crystal, symmetry, system, functional, calculated band gap [eV], measured
RbMnAs, "P4/nmm, No. 129", -, HSE06 hybrid DFT, 1.7, -
Cu2ZnSnS4, I-4, -, HSE06 hybrid DFT, 1.4, -
InGaO3, R-3, -, r2SCAN meta-GGA, 2.4, "InGaO3 (β-Ga2O3 type, C2/m): band gap = 3.3 eV (approximate)"
LuTa3O9, "Pmc2_1, No. 26", -, HSE06 hybrid DFT, 4.9, -
Ba16Ag15Sb15NH, Amm2, -, HSEsol, 0.5, -
Be4Te3Se, "I-42m, No. 121", -, HSE06 hybrid DFT, 2.8, -
Sr4PdO5, "I4/m, No. 87", -, r²SCAN+rVV10, 1.0, -
LiGeS2, "Pbam, No. 55", -, HSE06 hybrid DFT, 1.9, -
Ba2UO5, Pnma, -, HSE06 hybrid DFT, 3.9, -
W3PtC2, "P-6m2, No. 187", -, r2SCAN meta-GGA, 0.0, -
Zn2PtO4, "P2_1/m, No. 11", -, HSE06 hybrid DFT, 3.3, -
TaAsO4, "I-4, No. 82", -, HSE06 hybrid DFT, 4.9, -
cobalt antimony sulfide, "Pbca, No. 61", -, an optimally tuned hybrid with spin-orbit coupling, 0.8, "band gap = 0.69 eV (polycrystal, Arrhenius slope of the intrinsic resistivity above 700 K)"
BeWO4N2, P63mc, -, HSE06 hybrid DFT, 6.3, -
Sr4GeTe2, "Pnma, No. 62", treated as non-magnetic, r²SCAN+rVV10, 0.1, -
MgPdTeO6, "P312, No. 149", -, HSE06 hybrid DFT, 3.4, -
Ag2HgSiSe4, Pc, -, HSE06 hybrid DFT, 1.4, -
Sr4AgO4(O2), C2/c, -, HSE06 hybrid DFT, 2.0, -
La16CuIr7O48, "P-1, No. 2", -, r²SCANh, 0.8, -
Ca3SnS4, "I4_132, No. 214", -, HSE06 hybrid DFT, 2.6, -
BaB2Se6, "Cmce, No. 64", -, HSE06 hybrid DFT, 2.6, -
RaAg2GeS4, I222, -, r²SCAN+rVV10, 1.1, -
Ba2Ca2SnTe5, C2, -, HSE06 hybrid DFT, 2.2, -
AgCu2O4, "C2/m, No. 12", -, r²SCANh, 0.0, -